| Formula | Symmetry | System | Theory | Remark | Result | experiment |
|---|---|---|---|---|---|---|
| Hf3S4Se2 | Cm | - | DFT-PBE | doubtful | electron band mass 0.52 mₑ | - |
| rhombohedral Fe2 In1 O4 | R-3m | alternating spin-up and spin-down (10-10) planes | DFT-PBEsol | - | largest local spin magnetic moment μ_spin 3.504 μ_B | - |
| rhombohedral Hg5 S4 Se1 | R3m | - | MACE-MPA-0 (machine-learned potential) | - | bulk elastic modulus 46 GPa | - |
| Rb2PtS2 | Immm | -2.4% uniaxial strain along [100] | DFT-PBE | - | hole conductivity effective mass (directional harmonic mean) 1.417 mₑ; E_strain 5.316 meV/atom; uniaxial stress (tension positive) -2.563 GPa | - |
| orthorhombic Ba2 Ni1 O6 Tl2 | Aea2 | - | PBE+U | - | cell length a 5.726 Å; lattice constant b 22.77 Å; cell parameter along the c axis 5.685 Å | - |
| cubic LaAlO3 | - | (111) biaxial strain, ε = -1% | GW (G₀W₀@PBEsol) | - | theoretical E_g^dir 5.004 eV | unstrained LaAlO3 (perovskite, R-3c): band gap 5.6 eV |
| orthorhombic Re1 W3 | Immm | ε_[010] = -1.6%, uniaxial | PET-OMat-S (machine-learned potential) | - | volume 15.8 A^3/atom | - |
| monoclinic Co3 Si1 Sn3 | Cm | - | DFT (r2SCAN) | - | ρ 8.011 g cm⁻³; avg. NN distance r_NN 2.397 Å; cell length a 12.18 Å; lattice constant b 3.798 Å; cell parameter along the c axis 5.385 Å; conventional unit cell angle β 111.0 ° | - |
| monoclinic Ge1 N8 Si2 Sn3 | C2 | ε_[010] = +1.6%, uniaxial | DFT-PBE | - | hole conductivity effective mass (directional harmonic mean) 1.587 mₑ; E_strain 1.112 meV/atom; uniaxial stress (tension positive) 1.817 GPa | - |
| δ-WN | P-6m2 | (0001) biaxial strain, ε = +1% | CHGNet 0.3.0 (machine-learned potential) | - | lowest q = 0 optical phonon frequency ν_opt (minus sign if imaginary) 265.5 cm^-1 | - |
| hexagonal Mg1 N2 Re1 | P6_3/mmc | - | PET-MAD-S 1.6 (machine-learned potential) | - | bulk elastic modulus 216 GPa | - |
| tetragonal Hf1 O9 Sn2 Sr3 | P4/mmm | - | HSE06@PBE | - | theoretical E_g^dir 4.042 eV | - |
| NaLaHfSnO6 | I-4 | -0.8% uniaxial strain along [110] | DFT (r2SCAN) | - | volume 13.0 A^3/atom | - |
| YLiOS | P3m1 | - | MACE-MPA-0 (machine-learned potential) | - | C44 14.87 GPa; ν (Hill average) 0.348; polycrystalline longitudinal sound velocity 5.837 km/s; polycrystalline shear wave velocity 2.821 km/s; θ_D from the mean sound velocity 359.4 K | - |
| BaBSiH | P3m1 | - | PET-OMat-S (machine-learned potential) | - | arithmetic mean of the Voigt and Reuss shear moduli 54.90 GPa; Young's modulus E in the Hill approximation 125.2 GPa; C11 140.8 GPa; C12 5.27 GPa; C13 34.40 GPa; C33 94.01 GPa | - |
| rhombohedral Fe3 Ge4 Mo1 | R3 | - | MACE-MPA-0 (machine-learned potential) | - | lowest q = 0 optical phonon frequency ν_opt (minus sign if imaginary) 90.10 cm^-1 | - |
| Ca2FeSbO6 | P21/m | +1.5% biaxial strain in the (100) plane | DFT-PBE | not the ground state | cell length a 5.439 Å; lattice constant b 7.885 Å; cell parameter along the c axis 5.752 Å; ρ 4.763 g cm⁻³; avg. NN distance r_NN 2.083 Å; minimum distance from Sb to its nearest neighbors 1.997 Å | - |
| NaCl-type LaS | - | - | DFT-PBE | - | DOS near E_F (about ±0.2 eV) 0.578 states/eV per atom; mean Fermi velocity ⟨v_F⟩ 6.898 10⁵ m/s; orientationally averaged unscreened plasma frequency 5.684 eV; (ρλ)_avg over directions 11.25 10⁻¹⁶ Ω m² | - |
| CdCoBr4 | - | sheet, +1% biaxial strain in its plane | DFT (r2SCAN) | - | largest local spin magnetic moment μ_spin 2.612 μ_B | - |
| trigonal Mo1 S4 Ti1 | P-3m1 | (0001) biaxial strain, ε = +3% | PBE+D3(BJ) | - | E_strain 21.87 meV/atom; mean in-plane normal stress in the tension-positive convention 6.529 GPa | - |
| cubic Co1 Ti1 | Pm-3m | - | DFT-PBEsol | - | bulk elastic modulus 180 GPa | bulk modulus 154 GPa |
| w-BN | P63mc | +2% biaxial strain in the (0001) plane | PBE+D3(BJ) | - | theoretical band gap 5.37 eV | unstrained BN (phase not stated): band gap 6.0 eV |
| WMoCSi | P3m1 | - | DFT-PBEsol | without LO-TO splitting | top zone-centre optical mode 618 cm^-1 | - |
| monoclinic Co1 Ir1 Mn2 | C2/m | - | LDA (VWN) | not the ground state | theoretical band gap 0.00 eV | - |